{"formula": "La2NiGaC", "sg": "P4/mmm", "xc": "DFT-HSE06", "K0 [GPa]": 85}
{"formula": "MgNi2AuN", "sg": "P4/mmm", "xc": "DFT-r2SCAN", "lattice parameter a [Å]": 3.810, "cell parameter along the c axis [Å]": 4.137, "ρ_calc [g/cm^3]": 9.751, "mean distance to the closest neighbouring atom [Å]": 2.096}
{"formula": "NiAu3Al8", "sg": "Pm-3m", "xc": "DFT-r2SCAN", "ρ_calc [g/cm^3]": 6.921, "mean distance to the closest neighbouring atom [Å]": 2.478, "lattice parameter a [Å]": 5.922, "⟨dNN⟩ (Au site, 8-fold coordination) [Å]": 2.610}
{"formula": "Mg2BN2I", "sg": "C2/c", "xc": "HSE06+BSE", "n(589 nm) with excitonic effects": 2.276}
{"formula": "A-gadolinium sesquioxide", "case": "-1.2% biaxial strain in the (10-10) plane", "xc": "PBEsol+SOC", "maximum local spin moment [μ_B]": 6.735, "magnitude of the largest atomic orbital magnetic moment [μ_B]": 0.016}
{"formula": "Sc2GaAlN4", "sg": "C2/m", "xc": "PET-OMat-S+D3(BJ) (machine-learned potential)", "G_VRH [GPa]": 128.7, "E_VRH [GPa]": 322.6, "νH": 0.254, "longitudinal acoustic velocity (polycrystalline average) [km s⁻¹]": 8.816, "transverse wave speed cT in a polycrystalline solid [km s⁻¹]": 5.066, "Debye temperature derived from elastic moduli [K]": 776.4}
{"formula": "BAl2As2Sb", "sg": "Pm", "xc": "DFT-PBEsol", "directionally averaged hole effective mass (harmonic mean) [m_0]": 0.216, "G_VRH [GPa]": 48.15, "E_VRH [GPa]": 120.0, "νH": 0.246, "hardness (Vickers, empirical estimate) [GPa]": 7.271}
{"formula": "ordered Zr0.5Ti0.5Te2", "sg": "C2/m", "case": "at 3 GPa", "xc": "vdW-DF3-opt1", "density of states within about 0.2 eV of the Fermi energy [states/eV per atom]": 0.387}
{"formula": "cadmium gallium oxide", "sg": "P-42m", "xc": "TASK", "computed bandgap [eV]": 3.1, "measured": "CdGa2O4 (Fd-3m): band gap = 3.5 eV (powder, diffuse reflectance)"}
{"formula": "Al3NPSb", "sg": "P3m1", "xc": "DFT-r2SCAN", "average volume per atom [Å^3/atom]": 19}
{"formula": "cubic zinc dioxide", "xc": "DSH", "computed lowest direct band-gap energy E_dir [eV]": 6.027}
{"formula": "AgPS", "sg": "Pnma", "case": "+1.2% biaxial strain in the (001) plane", "xc": "DFT-HSE06", "computed bandgap [eV]": 0.8}
{"formula": "TeSe2", "sg": "C2/m", "xc": "r²SCAN+D3(BJ)", "remark": "without LO-TO splitting", "highest phonon wavenumber at q = 0 (without LO–TO splitting) [cm-1]": 225}
{"formula": "Cu2AlBSe4", "sg": "I-4", "xc": "DFT (LDA)", "directionally averaged hole effective mass (harmonic mean) [m_0]": 0.392}
{"formula": "BaSrMgAs2", "sg": "Cm", "xc": "MACE-MPA-0 (machine-learned potential)", "G_VRH [GPa]": 20.57, "E_VRH [GPa]": 51.93, "max. Γ phonon freq. (computed cell) [cm-1]": 242.0, "energy of mixing ΔE_mix (reference states: Ba2MgAs2 and Sr2MgAs2, both in space group Cmc21) [meV/atom]": 8.885, "νH": 0.263, "longitudinal acoustic velocity (polycrystalline average) [km s⁻¹]": 3.874}
{"formula": "MnPtO4", "sg": "I41md", "xc": "DFT-PBEsol", "E_form [eV/atom]": -1.1}